Simulation summary

Pb3Be3S2Se4 in Cm, -0.75% uniaxial strain along [010]
functional: PET-OMAD-S (machine-learned potential)
volume: 24.1 Å3/atom

CoNi2Ga in P4/mmm
functional: MACE-MPA-0 (machine-learned potential)
volume: 11.5 Å3/atom

LuMn2Sn2 in I4/mmm
functional: HISS
remark: not the ground state
volume: 23.3 Å3/atom

RhPt4Ag3 in P3m1
functional: PBEsol
volume: 15.4 Å3/atom

MnAl in Pm-3m
functional: SCAN
volume: 13.6 Å3/atom

TlAgMnSnCl6 in R3
functional: PBEsol
volume: 25.7 Å3/atom

La3Cu2Sn4 in C2/m
functional: optB88-vdW
volume: 27.0 Å3/atom

C14H9I in Pnma, at 6 GPa
functional: vdW-DF2
volume: 9.6 Å3/atom
experiment: C14H9I (Pnma) at ambient pressure: volume 11.48 Å³/atom (293 K, diffraction)